When Ti2RuRh [Fm-3m] is calculated with GGA-PBEsol, the bulk modulus K is 221 GPa.

We ran GGA-PBEsol on the hafnium zirconium vanadium nitride Hf₂ZrVN₄ [P6̄m2, hexagonal] and found that its bulk modulus K is 278 GPa.

We ran HSE on intermetallic TiNiCuIn [F4̄3m, cubic] and found that its bulk modulus K is 145 GPa.

We ran SevenNet-0 (machine-learned potential) on SrFe2O6 [P-31m] (remark: not the ground state) and found that its bulk modulus K is 59 GPa.

When the lead platinum oxide PbPtO₄ [P2/m, monoclinic] is calculated with MACE-MPA-0 (machine-learned potential), the bulk modulus K is 87 GPa.

When CaNa₂GeCl₆ [R3, rhombohedral] is calculated with PET-OMAD-S (machine-learned potential), the bulk modulus K is 28 GPa.

We ran GGA-PBEsol on the lithium bismuth antimonide Li₉Bi₂Sb [Immm, orthorhombic] and found that its bulk modulus K is 31 GPa.

We ran DFT-LDA on the lutetium lead oxide Lu₆Pb₃O₂ [I4/mmm, tetragonal] and found that its bulk modulus K is 89 GPa.

We ran PET-OMAD-S (machine-learned potential) on In4C2SSe [I-4] and found that its bulk modulus K is 78 GPa.

We ran GGA-PBEsol on the titanium copper carbide Ti₂CuC [P6₃/mmc, hexagonal] and found that its bulk modulus K is 146 GPa.

We ran SevenNet-0 (machine-learned potential) on ordered Mg₀.₂Zn₀.₈Se₀.₂S₀.₄Te₀.₄ [Cm, monoclinic] and found that its bulk modulus K is 50 GPa.

When WTiS₂Te₂ [P6̄m2, hexagonal] is calculated with rVV10, the bulk modulus K is 46 GPa.

When the gallium copper oxide GaCuO₂ [C2/m, monoclinic] is calculated with r²SCAN, the bulk modulus K is 174 GPa. When GaCuO2 (delafossite, R-3m) is measured, the bulk modulus is 202 GPa (powder).

When ZrPtZn [Cmcm] is calculated with HSE, the bulk modulus K is 160 GPa.

We ran GGA-PBEsol on half-Heusler SnPdTi [F4̄3m, cubic] and found that its bulk modulus K is 134 GPa.

We ran PET-OMAD-S (machine-learned potential) on intermetallic CdCu₆In [P6̄m2, hexagonal] and found that its bulk modulus K is 125 GPa.